Simulation summary

With PET-OMat-S (machine-learned potential), we obtain for Ga3Al3N4As2 [P3m1] a Hill shear modulus of 58.19 GPa, a Hill-averaged Young's modulus of 148.3 GPa, a stiffness matrix element C11 of 180.0 GPa, a stiffness matrix element C12 of 69.82 GPa, a stiffness matrix element C13 of 60.13 GPa and a stiffness matrix element C33 of 252.6 GPa.

Calculations on LiRh2Si [Fm-3m] with AM05 yield an electronic density of states near the Fermi level (within about 0.2 eV) of 0.235 states/eV per atom and a mean carrier speed at the Fermi energy of 9.110 10⁵ m/s.

Calculations on Mg3Cu3In [R-3m] (on the lattice of Mg3Rh3In) with DFT (r2SCAN) yield a phonon-limited basal-plane resistivity at 300 K of 6.870 μΩ-cm, a c-axis electron-phonon resistivity at 300 K of 10.27 μΩ-cm, an e-ph coupling constant of 0.366 and an electron mean free path λ (300 K) of 13.07 nm.

With DFT (PBEsol), we obtain for In2Ga4AlN7 [Imm2] (remark: without LO-TO splitting) an ω_max(Γ) of 722 cm^-1.

Calculations on Sr3Y2Ag2O5Se2 [I4/mmm] with DFT (PBEsol) yield a computed minimum direct band gap of 1.057 eV.

Calculations on GeBi4Te7 [P-3m1] (-1.6% uniaxial strain along [11-20]) with evGW0@PBEsol yield a computed band gap E_g of 0.80 eV. In experiments on unstrained GeBi4Te7 (P-3m1), the band gap is 0.21 eV (powder, temperature dependence of resistivity in the intrinsic region).

With MACE-MPA-0 (machine-learned potential), we obtain for Mg2InPN4 [Pmn2_1] (remark: without LO-TO splitting) an ω_max(Γ) of 828 cm^-1.

Calculations on BaMg [P4/mmm] with AM05 yield a volume of 39.9 Å^3/atom.

With r2SCANh, we obtain for AlTe [R-3m] a computed band gap E_g of 1.69 eV.

With MS-PBEl, we obtain for TiTe3 (titanium tritelluride) [P4/mmm] a volume of 28.5 Å^3/atom.

Calculations on Hf4NiZn [Cmmm] with MACE-MPA-0 (machine-learned potential) yield a bulk modulus of 112 GPa.

Calculations on MgHgZn2Te4 [P3m1] with DFT (r2SCAN) yield a computed minimum direct band gap of 0.911 eV.

Calculations on Mg3BeO4 [P6_3mc] with PET-OMAD-S (machine-learned potential) yield a bulk modulus of 135 GPa.

With PET-OMAD-S (machine-learned potential), we obtain for HfTiB4 [P6/mmm] (2 + 2 superlattice) a volume of 9.1 Å^3/atom.

Calculations on MAX-phase Zr2InN (+1.5% biaxial strain in the (0001) plane) with DFT (PBEsol) yield an electronic density of states near the Fermi level (within about 0.2 eV) of 0.435 states/eV per atom, an E_strained − E_unstrained of 5.379 meV atom⁻¹ and an average in-plane stress (tensile positive) of 3.389 GPa.

Calculations on Ag4PbSiS6 [Cm] with MS1 yield a volume of 23.7 Å^3/atom.

With HISS, we obtain for IrRuO4 [Cmmm] (1 + 1 superlattice) an electronic density of states near the Fermi level (within about 0.4 eV) of 0.277 states/eV per atom.

With PET-OMat-S (machine-learned potential), we obtain for AlIn3Te4 [Pm-3m] an E_f of -0.26 eV atom⁻¹.

Calculations on Sc2Si [P-3m1] with r2SCAN+D3(BJ) yield an E_f of -0.21 eV atom⁻¹.

With PBEsol+DMFT, we obtain for Ti2RhZn [Fm-3m] a largest paramagnetic-state d-shell local moment at long times of 0.249 μ_B, a largest unscreened (instantaneous) d-shell local moment of 1.679 μ_B and a mass enhancement m*/m of 1.260.

With vdW-DF2, we obtain for In2PdNi [P4/mmm] (remark: without LO-TO splitting) an ω_max(Γ) of 149 cm^-1.

Calculations on Ba3Ga2O6 [I4/mmm] with DFT (PBEsol) yield a volume of 15.2 Å^3/atom.

With DFT (PBEsol), we obtain for HfSnS4 [Pnc2] a volume of 21.8 Å^3/atom.

With TPSSh, we obtain for MgZn5Te6 [P3m1] (+1.6% biaxial strain in the (10-10) plane) a computed band gap E_g of 1.93 eV.